First-principles data

According to MACE-MPA-0 (machine-learned potential), MgAl₂O₄ spinel (biaxial ε∥ = -0.5%, (110) plane) has an atomic volume of 9.6 Å3/atom. In experiments on unstrained MgAl2O4 (Fd-3m), the volume is 9.42 Å³/atom (diffraction).